L12 Ni3Ge (Pm-3m) (+1.6% uniaxial strain along [111]) was studied in GGA-PBEsol, where its computed band-gap energy equals 0.0 eV.
LuPdGe (P6_3mc) was studied in WC, where its computed band-gap energy equals 0.0 eV.
GaAl2P2Sb (Cm) was studied in HSE06@PBE, where its computed band-gap energy equals 1.4 eV.
ordered Ga0.5Al0.5As (P3m1) was studied in HSE06@PBE, where its computed band-gap energy equals 1.5 eV.
Within r²SCAN, BN (F-43m) (at 8 GPa) is found to have a computed band-gap energy of 5.0 eV. Measurements on BN (zinc blende, F-43m) at ambient pressure find a band gap of 6.36 eV (8 K, luminescence excitation spectroscopy).
silver subfluoride (Ag2F) (P-3m1) was studied in RPBE, where its computed band-gap energy equals 0.0 eV. Measurements on Ag2F (P-3m1) find a band gap of 0 eV (hexagonal, a metal, no gap).
Within GW (G0W0 from PBE), layered lithium cobalt oxide is found to have a computed band-gap energy of 2.0 eV.
Within r2SCAN+D3(BJ), lithium bifluoride (LiHF2) (R-3m) is found to have a computed band-gap energy of 9.1 eV.
fluorite-type strontium chloride ((110) in-plane biaxial strain of -0.5%) was studied in GGA-PBE, where its computed band-gap energy equals 5.4 eV. Experimentally, unstrained SrCl2 (Fm-3m) has a band gap of 7.5 eV.
GaAlN2 (P3m1) was studied in HSE06@PBE, where its computed band-gap energy equals 4.2 eV.
Within GW (G0W0 from PBE), antifluorite sodium selenide (Fm-3m) is found to have a computed band-gap energy of 3.6 eV.
Within r2SCAN+D4, ordered GaP0.5As0.5 (P3m1) is found to have a computed band-gap energy of 1.3 eV. Experimentally, GaP0.5As0.5 (alloy, F-43m) has a band gap of 2.0 eV (300 K).